When Eu3Au4Sn4 (I-43m) is calculated with PBE+U, the magnetic moment per atom is 1.9 μB/atom.

We ran PBE+U on Na3Eu3GaAs4 (P6_3mc) and found that its magnetic moment per atom is 0.6 μB/atom.

When CuO2 (Fd-3m) (-2% biaxial strain in the (001) plane) is calculated with DFT (PBE), the magnetic moment per atom is 0.3 μB/atom.

When LiMoP2O8 (P2_1/c) (under uniaxial strain of -4.5% in the [100] direction, other dimensions fixed) is calculated with DFT (PBE), the magnetic moment per atom is 0.1 μB/atom.

We ran DFT (PBE) on a sheet of VSe2 and found that its magnetic moment per atom is 0.3 μB/atom.

We ran DFT (PBEsol) on cubic perovskite europium titanium oxide ((110) plane strained biaxially by -1.2%) and found that its magnetic moment per atom is 1.4 μB/atom. Measurements on unstrained EuTiO3 (perovskite, slightly tetragonal at low temperature, I4/mcm) find a saturation moment per atom of 1.346 μB (powder, SQUID magnetometry).

When MnCo3 (R-3m) ((0001) plane strained biaxially by -1%) is calculated with DFT (PBE), the magnetic moment per atom is 2.0 μB/atom. In the lab, unstrained Co0.75Mn0.25 (alloy, Fm-3m) shows a saturation moment per atom of 0.5 μB (magnetisation).

When CoAs (Pnma) is calculated with DFT (PBE), the magnetic moment per atom is 0.1 μB/atom.

We ran r2SCAN meta-GGA on TiMnO4 (Cmmm) and found that its magnetic moment per atom is 0.5 μB/atom.

When PdNi (C2/m) is calculated with r2SCAN meta-GGA, the magnetic moment per atom is 0.6 μB/atom.

When LiFePO4 (Fdd2) (spins alternating (001) planes) is calculated with DFT (PBE), the magnetic moment per atom is 0.0 μB/atom. Experiment gives LiFePO4 (orthorhombic olivine, Pnma) a saturation moment per atom of 0.6286 μB (single crystal, in a saturating field, 5 K, pulsed-field magnetization).

When CoPt2Ni (Cm) is calculated with r2SCAN meta-GGA, the magnetic moment per atom is 0.9 μB/atom.

We ran DFT-LDA on GeCo (Pm-3m) (spins alternating (111) planes) and found that its magnetic moment per atom is 0.0 μB/atom.

We ran DFT (PBEsol) on MnRhNiSn (F-43m) (+3% (111) biaxial strain, out-of-plane dimension fixed) and found that its magnetic moment per atom is 1.1 μB/atom. Experiment gives unstrained MnRhNiSn (L2_1 Heusler, Fm-3m) a saturation moment per atom of 1.01 μB.

When FeMnPdNi (Pmmm) is calculated with DFT (PBE), the magnetic moment per atom is 1.9 μB/atom.

When CrRuO3 (R3c) is calculated with HSE06 hybrid DFT (remark: not the ground state), the magnetic moment per atom is 0.0 μB/atom.

We ran HSE06 hybrid DFT on Sn2FeTaO6 (P4/mmm) (remark: not the ground state) and found that its magnetic moment per atom is 0.5 μB/atom.

When La2MnSiO6 (P-1) is calculated with HSEsol (remark: not the ground state), the magnetic moment per atom is 0.5 μB/atom.

We ran DFT (PBEsol) on MnIr3 (Cmcm) ((001) plane strained biaxially by +1%) and found that its magnetic moment per atom is 0.0 μB/atom.

We ran DFT (PBEsol) on FeAlO3 (R32) (at 2 GPa) and found that its magnetic moment per atom is 0.0 μB/atom. When FeAlO3 (orthorhombic, Pna21) at ambient pressure is measured, the saturation moment per atom is 0.08 μB (powder, approximate, spontaneous magnetization per Fe).

We ran PW91 on CaMnBi2 (P4/nmm) (+1.5% shear strain between [110] and [001]) (remark: not the ground state) and found that its magnetic moment per atom is 1.0 μB/atom.

When CsGaRe2O6 (P4/mmm) ((001) plane strained biaxially by -1%) is calculated with DFT (PBEsol) (remark: doubtful), the magnetic moment per atom is 0.0 μB/atom.

When Ce2O2Te (I4/mmm) is calculated with DFT (PBE), the magnetic moment per atom is 0.4 μB/atom.

We ran revPBE on Nb2ZrMoO8 (Pmm2) (uniaxial [010] strain of +1.5%) (remark: doubtful: the cells may be in different spin or electronic states, so their differences needn't come from the stated change) and found that its magnetic moment per atom is 0.1 μB/atom.